At the r2SCAN level, monoclinic CuF2 (P21/c) shows a total magnetic moment per atom of 0.00 Bohr magnetons per atom. At the HSE06 level, BOF (Amm2) shows a calculated bandgap energy of 8.90 eV. According to r2SCAN, LaNi2BP2 (I4/mmm) has a D_calc of 6.18 g/cm³, an energy relative to competing phases of 167 meV per atom, an energy of cohesion of 5.15 eV atom⁻¹ and a total density of states (TDOS) at EF of 0.24 per eV per atom. According to r2SCAN, Gd3CoGa5 (P-62m) has an average volume per atom of 20.2 Å^3/atom. At the PBE level, ScNiP (Pnma) shows a D_calc of 5.31 g/cm³, an energy relative to competing phases of -135 meV per atom, an energy of cohesion of 5.34 eV atom⁻¹ and a total density of states (TDOS) at EF of 0.06 per eV per atom. As measured, Ba2P2S6 (P21/c) has a volume of 25.44 Å³/atom (diffraction). At the r²SCAN+rVV10 level, barium hexathiohypodiphosphate (R-3m) shows an average volume per atom of 24.8 Å^3/atom. At the r²SCAN+rVV10 level, Cu2GaTe3 (Cc) shows a D_calc of 6.16 g/cm³, an energy relative to competing phases of -3 meV per atom, an energy of cohesion of 3.37 eV atom⁻¹ and a total density of states (TDOS) at EF of 0.40 per eV per atom. At the r²SCAN+U level, PuVO3 (Pnma) shows a calculated direct band gap of 0.41 eV. According to r2SCAN, honeycomb layered Na3Co2SbO6 has a formation energy from the elements of -1.62 eV atom⁻¹. According to r²SCAN+rVV10, harmonic, Ba2AuN (P63/mmc) has a r2SCAN wavenumber of the lowest Γ-point optical phonon (negative when imaginary) of 35 cm^-1, a highest q = 0 phonon frequency from the analytic part of the r2SCAN dynamical matrix of 397 cm^-1, a r2SCAN frequency of the softest cell-doubling mode (imaginary shown as negative) of 19 cm^-1, a most negative vibrational frequency with the r2SCAN meta-GGA (0 if all frequencies are real) of 0 cm^-1, a highest phonon frequency calculated with r2SCAN of 398 cm^-1 and an average phonon frequency (r2SCAN) of 116 cm^-1. At the r2SCAN level, KNaO (P4/nmm) shows a formation energy from the elements of -1.22 eV atom⁻¹. According to r2SCAN, ordered K0.5Li0.5N3 (C2) has a D_calc of 1.81 g/cm³ and an energy of cohesion of 4.05 eV atom⁻¹. At the HSE06 level, Li8Sb2O9 (P-1) shows a calculated bandgap energy of 4.48 eV. According to r²SCAN+rVV10, Cs2NaVS4 (Fddd) has an average volume per atom of 32.8 Å^3/atom. According to r2SCAN, CsCoFeO4 (P31c) has a formation energy from the elements of -1.54 eV atom⁻¹. According to PBE, Hf7Os4Ir5Sn4 (R3m) has a total magnetic moment per atom of 0.00 Bohr magnetons per atom. In experiments on HfCo (Pm-3m), the volume is 15.84 Å³/atom (diffraction). At the r²SCAN+rVV10 level, CsCl-type HfCo shows an average volume per atom of 15.7 Å^3/atom. According to r2SCAN, Ba2BiNbO6 (R-3) has a r2SCAN electronic dielectric constant of 5.47. According to PBE, Na5LiAs2 (Pmmn) has a calculated direct band gap of 0.17 eV. In the lab, Tl2SnS3 (monoclinic, C2/m) shows a density of 6.3 g/cm³ (calculated from lattice parameters, X-ray density). At the r2SCAN level, Tl2SnS3 (Pnma) shows a D_calc of 6.35 g/cm³, an energy relative to competing phases of -7 meV per atom and an energy of cohesion of 3.21 eV atom⁻¹. According to r2SCAN, RhPd2Be3 (P4/mmm) has a bulk modulus of 197 GPa. According to HSE06, Ag2BaSiSe4 (I222) has a formation energy from the elements of -0.93 eV atom⁻¹. Measurements on MnAs (P63/mmc) find a band gap of 0 eV (metallic, no gap). According to PBEsol+DMFT at 600 K with a fixed double counting, paramagnetic, alpha-MnAs (P63/mmc) has a DMFT-calculated electronic gap of the paramagnet of 0.0 eV, a largest DMFT instantaneous on-site magnetic moment (z component) of 3.44 Bohr magnetons and a largest PM-state long-lived site magnetic moment along one axis calculated with DMFT of 3.2 Bohr magnetons. According to r2SCAN, KAgO2 (P4/mmm) has a formation energy from the elements of -0.56 eV atom⁻¹. According to r2SCAN, beryllium silicon nitride (P21/c) has a total magnetic moment per atom of 0.00 Bohr magnetons per atom. According to r2SCAN, BaAl2Si2 (I4/mmm) has a bulk modulus of 49 GPa. According to r2SCAN, ScIrSn (P-62m) has a D_calc of 10.45 g/cm³, an energy of cohesion of 5.66 eV atom⁻¹ and a total density of states (TDOS) at EF of 0.47 per eV per atom. At the HSE06 level, Hg2NI (P63/mmc) shows a calculated direct band gap of 1.75 eV. At the r2SCAN level, YCo3H2 (R-3m) shows a maximum local magnetic moment of 1.85 Bohr magnetons, a magnetization of 0.65 T and an absolute DOS spin polarization at EF of 40 %. At the r2SCAN level, Ca5Rh6Ge6 (Im-3m) shows an average volume per atom of 19.1 Å^3/atom. At the r2SCAN level, Re2Fe3Si (P63/mmc) shows a maximum local magnetic moment of 2.45 Bohr magnetons, a magnetization of 0.00 T, an absolute DOS spin polarization at EF of 0.0 % and an energy gain of the FM state over the most stable alternative spin configuration of -9 meV per magnetic atom. At the r²SCAN+rVV10 level, KAg2PS4 (I-42m) shows a D_calc of 3.89 g/cm³ and an energy of cohesion of 3.48 eV atom⁻¹.